formula  space group  system  method  remark  result  measured
ordered ZnSe0.25Te0.75  P-4m2  -  r²SCAN  -  orientationally averaged effective hole mass (harmonic average) 0.247 m₀  -
rock-salt InN  Fm-3m  on the lattice of ScN  revPBE  without LO-TO splitting  highest phonon wavenumber at q = 0 (without LO–TO splitting) 380 cm-1  InN (F-43m): highest zone-centre phonon 457 cm⁻¹ (film, Raman scattering)
Al1 As1 Ga2 P2  P3m1  -  GFN1-xTB (tight binding)  -  VRH shear modulus G 32.10 GPa; Hill-averaged Young's modulus 81.77 GPa; elastic modulus C11 109.6 GPa; elastic modulus C12 41.84 GPa; elastic modulus C13 30.69 GPa; elastic modulus C33 116.8 GPa  -
elpasolite Rb2NaScF6  -  -  SevenNet-l3i5 (machine-learned potential)  -  volume 16.7 Å3/atom  -
Ca1 F4 Mg1  Cmmm  -  PBE  -  theoretical direct band gap 6.670 eV  -
Bi1 Sb1 Te2  P3m1  -2.4% isotropic strain within the (0001) plane  PBE+D3(BJ)  without LO-TO splitting  highest phonon wavenumber at q = 0 (without LO–TO splitting) 167 cm-1  -
cubic ZrO2  Fm-3m  -  HSE06  -  theoretical direct band gap 5.456 eV  ZrO2 (monoclinic, P21/c): smallest direct gap 5.3 eV (electron energy loss spectroscopy)
ordered WGe0.2Si1.8  Imm2  -  PBEsol  -  formation enthalpy -0.39 eV/atom  -